Computed values

In experiments on unstrained InGaZnO4 (R-3m), the band gap is 3.27 eV (powder, optical gap). BLYP gives IGZO (space group R3m, no. 160) ([0001] axis strained uniaxially by -1.2%) a computed E_g of 1.07 eV.